Calculated properties

Pt₃Co (space group Pm3̄m, #221), +3.6% shear strain between [110] and [001]
functional: HSE12s
lowest optical-branch frequency at the BZ center (negative for an imaginary mode): 106.1 cm^-1

AlTa₂C MAX phase, -2.4% biaxial strain in the (10-10) plane
functional: PET-OMAD-S (machine-learned potential)
lowest optical-branch frequency at the BZ center (negative for an imaginary mode): 65.34 cm^-1

RhVSb (space group F4̄3m, #216), at 2.5 GPa
functional: CHGNet 0.3.0 (machine-learned potential)
lowest optical-branch frequency at the BZ center (negative for an imaginary mode): 99.92 cm^-1

Ga2Sb4N3As3 (space group Pmm2)
functional: DFT (PBEsol)
lowest optical-branch frequency at the BZ center (negative for an imaginary mode): -269.3 cm^-1

Ba4MgS5 (space group R-3m)
functional: PET-OMAD-S+D3(BJ) (machine-learned potential)
lowest optical-branch frequency at the BZ center (negative for an imaginary mode): 47.96 cm^-1

NiCo₃ (space group Pm3̄m, #221), at 6 GPa
functional: HISS
lowest optical-branch frequency at the BZ center (negative for an imaginary mode): 205.5 cm^-1

Zn₂CdCu₃Te₆ (space group P3m1, #156)
functional: DFT (PBEsol)
lowest optical-branch frequency at the BZ center (negative for an imaginary mode): 18.76 cm^-1

Mg2PbS3 (space group P-3m1)
functional: DFT (r2SCAN)
lowest optical-branch frequency at the BZ center (negative for an imaginary mode): 68.32 cm^-1
mean κ_lat (T = 300 K): 2.220 W/m-K
lattice thermal conductivity perpendicular to the c axis at 300 K: 2.328 W/m-K
lattice thermal conductivity in the c direction at 300 K: 2.005 W/m-K
directionally averaged lattice thermal conductivity at 300 K without isotope scattering: 2.233 W/m-K

SrTiO3 (space group P21/m), -3% uniaxial strain along [001]
functional: DFT (r2SCAN)
lowest optical-branch frequency at the BZ center (negative for an imaginary mode): 67.74 cm^-1
mean electronic dielectric constant ε∞: 3.386
mean long-wavelength refractive index: 1.840
experiment: unstrained SrTiO3 (Pm-3m): electronic permittivity = 5.8 (powder, infrared reflectivity fit), refractive index = 2.409 (single crystal, at 589 nm)

Ba2CdS3 (space group Immm)
functional: DFT (r2SCAN)
lowest optical-branch frequency at the BZ center (negative for an imaginary mode): -100.9 cm^-1
mean electronic dielectric constant ε∞: 5.418
mean long-wavelength refractive index: 2.328

Mg2Sc2Ni (space group I4/mmm), +2% biaxial strain in the (001) plane, other dimensions held
functional: DFT (PBEsol)
lowest optical-branch frequency at the BZ center (negative for an imaginary mode): 109.7 cm^-1

Al₃InP₄ (space group P3m1, #156), +4.5% shear strain between [0001] and [1-100]
functional: DFT (r2SCAN)
lowest optical-branch frequency at the BZ center (negative for an imaginary mode): 60.14 cm^-1
mean electronic dielectric constant ε∞: 7.824
mean long-wavelength refractive index: 2.797

Nb₅Hf₂ (space group R3̄m, #166)
functional: DFT (PBEsol)
lowest optical-branch frequency at the BZ center (negative for an imaginary mode): 29.13 cm^-1

TaC (space group Cmcm, #63), on the lattice of TaB
functional: PET-OMAD-S (machine-learned potential)
lowest optical-branch frequency at the BZ center (negative for an imaginary mode): 57.91 cm^-1

GaAu₂Mg (space group P4/mmm, #123)
functional: DFT (PBEsol)
lowest optical-branch frequency at the BZ center (negative for an imaginary mode): 32.77 cm^-1

Bi2OS2 (space group P4/nmm), -3% biaxial strain in the (110) plane
functional: rVV10
lowest optical-branch frequency at the BZ center (negative for an imaginary mode): 23.76 cm^-1